How well do first-principles methods describe C6H13Cl3CoN2 (P21)?

Volume. Experiment gives 10.27 Å³/atom (293 K, diffraction). Calculations give 9.95 Å³/atom with r2SCAN+rVV10.